DFT results

When lead pyrotantalate (Pb<sub>2</sub>Ta<sub>2</sub>O<sub>7</sub>) (Cmc2<sub>1</sub>) (spin-restricted) is calculated with r2SCAN, the cell volume per atom is 14.2 Å3/atom.
When Ba2La2NbAs5 (P-1) is calculated with r2SCAN, the cell volume per atom is 32.4 Å3/atom.
We ran r2SCAN on La3Mg6Sb7O28 (P-1) and found that its cell volume per atom is 12.4 Å3/atom.
We ran r2SCAN on Be6P3N (P-1) and found that its cell volume per atom is 11.2 Å3/atom.
When WBeC (Pnma) is calculated with r2SCAN, the cell volume per atom is 9.1 Å3/atom.
When BaCr<sub>2</sub>SnS<sub>5</sub> (P-1) is calculated with r2SCAN, the cell volume per atom is 25.3 Å3/atom.
When MoMn<sub>3</sub>As<sub>3</sub> (C2/m) is calculated with r2SCAN+rVV10, the cell volume per atom is 16.2 Å3/atom.
We ran r2SCAN+rVV10 on SnIr<sub>2</sub>O<sub>7</sub> (C2/c) and found that its cell volume per atom is 11.0 Å3/atom.
We ran r2SCAN+rVV10 on Cu(SO<sub>2</sub>)<sub>4</sub>(AsF<sub>6</sub>)<sub>2</sub> (P2<sub>1</sub>/c) and found that its cell volume per atom is 14.6 Å3/atom. When it is measured, the volume is 15.56 Å³/atom (diffraction).
We ran r2SCAN+rVV10 on Rb<sub>2</sub>(NH<sub>2</sub>)Cl (Pnma) and found that its cell volume per atom is 19.5 Å3/atom.
We ran r2SCAN on LaPd<sub>6</sub>Si<sub>3</sub> (P6<sub>3</sub>mc) and found that its cell volume per atom is 17.5 Å3/atom.
We ran r2SCAN+rVV10 on Th<sub>4</sub>AuAs<sub>3</sub> (Cmcm) and found that its cell volume per atom is 26.8 Å3/atom.
We ran r2SCAN on SrCuZnF<sub>7</sub> (P2<sub>1</sub>/c) and found that its cell volume per atom is 12.6 Å3/atom.
We ran r2SCANh on TiP<sub>2</sub>S<sub>6</sub> (Fdd2) and found that its cell volume per atom is 26.2 Å3/atom. As measured, it has a volume of 24.13 Å³/atom (diffraction).
When Li<sub>2</sub>P<sub>4</sub>S<sub>11</sub> (C2) is calculated with r2SCAN, the cell volume per atom is 23.1 Å3/atom.
We ran r2SCAN on Zn2TiMoN4 (P3m1) and found that its cell volume per atom is 10.6 Å3/atom.